NiAs-type NiTe (P6_3/mmc) / optB88-vdW / average volume per atom: 18.8 Å^3/atom [expt.: volume 18.15 Å³/atom (diffraction)]